First-principles data

- magnesium beryllium selenide MgBe₂Se₃ (Cc): HSE06 computed smallest direct gap 3.85 eV
- NaAl(CN2)2 (Pnnm): B3LYP computed smallest direct gap 5.53 eV, crystal density 2.43 g/cm³, energy relative to competing phases 55 meV per atom
- GdB₃O₆ (gadolinium metaborate) (Cc): r2SCAN computed smallest direct gap 5.01 eV
- rosiaite-type strontium metaantimonate: HSE06 computed smallest direct gap 5.13 eV, computed band gap with SOC 4.90 eV, crystal density 5.43 g/cm³, energy relative to competing phases -127 meV per atom; vs experiment: band gap 5.0 eV (powder, optical)
- Ba₂LaAgHf₄O₁₂ (Pm): HSE06 computed smallest direct gap 5.11 eV
- WO₃ (tungstic oxide) (Pnma): HSE06 computed smallest direct gap 3.57 eV, computed band gap with SOC 2.60 eV; vs experiment: WO3 (P21/c): smallest direct gap 3.5 eV (direct optical gap, photoelectrochemical); WO3 (phase not stated): band gap 2.7 eV (indirect, approximate)
- LiGaNbN3 (P21): r2SCAN computed smallest direct gap 3.13 eV
- Be₆SiO₈ (Pnma): HSE06 computed smallest direct gap 8.65 eV
- In3GaSb4 (P-43m): HSE06 computed smallest direct gap 0.40 eV
- KLuW₂O₈ (KLuW) (C2/c): HSE06 computed smallest direct gap 5.10 eV
- RbK2InAs2 (Ibam): HSE06 computed smallest direct gap 1.11 eV
- La₂GaSbO₇ (Imma): HSE06 computed smallest direct gap 3.94 eV, computed band gap with SOC 3.94 eV
- CuAlSi₂As₄ (Pc): HSE06 computed smallest direct gap 1.43 eV
- LaAsS₃ (P2₁/m): r2SCANh computed smallest direct gap 2.07 eV, computed band gap with SOC 2.05 eV, crystal density 4.38 g/cm³, energy relative to competing phases 38 meV per atom
- NaLiYScSeS₃ (R3̄m): HSE06 computed smallest direct gap 3.25 eV
- ScAlO₃ (scandium orthoaluminate) (Pbcn): PBEsol computed smallest direct gap 4.52 eV
- Sc₂CF₂ (C2/m): HSE06 computed smallest direct gap 2.26 eV
- Na5Pr4Ge4O16F (I-4): HSE06 (remark: 4f levels left out) computed smallest direct gap 5.58 eV
- NaCa₂SbO (P4/mmm): HSE06 computed smallest direct gap 1.32 eV
- palladium ruthenium oxide Pd₃RuO₈ (R3̄m): HSE06 computed smallest direct gap 1.49 eV
- gamma-BiBO: HSE06 computed smallest direct gap 5.11 eV
- Bi₂Ti₂O₇ (bismuth pyrotitanate) (Cc): r2SCANh computed smallest direct gap 3.67 eV, computed band gap with SOC 3.48 eV, crystal density 7.33 g/cm³, energy relative to competing phases 20 meV per atom; vs experiment: Bi2Ti2O7 (Fd-3m): band gap 3.0 eV, band gap 2.9 eV (powder)
- Mg₂Cd₂Te₃Se (C2): HSE06 computed smallest direct gap 2.32 eV
- BiInO₃ (bismuth indate) (R3c): r2SCAN computed smallest direct gap 3.73 eV
- calcium platinum oxide CaPt₃O₆ (C2/m): HSE06 computed smallest direct gap 1.93 eV
- SrCuBS₄ (P4₂/mnm): HSE06 computed smallest direct gap 1.15 eV
- Rb5AlO4 (Pbca): HSE06 computed smallest direct gap 2.81 eV
- ZnAl₂GeN₄ (I4̄2m): HSE06 computed smallest direct gap 4.23 eV
- FeF4 (Fdd2): r2SCAN+U computed smallest direct gap 1.93 eV
- Tl2PdSe2 (Pm-3m): HSE06 computed smallest direct gap 0.72 eV, crystal density 7.94 g/cm³, energy relative to competing phases 92 meV per atom
- Na₂Si₂O₅ (disodium disilicate) (P2₁/c): HSE06 computed smallest direct gap 6.38 eV
- lithium barium gallium nitride LiBaGa₃N₄ (P2/m): HSE06 computed smallest direct gap 2.38 eV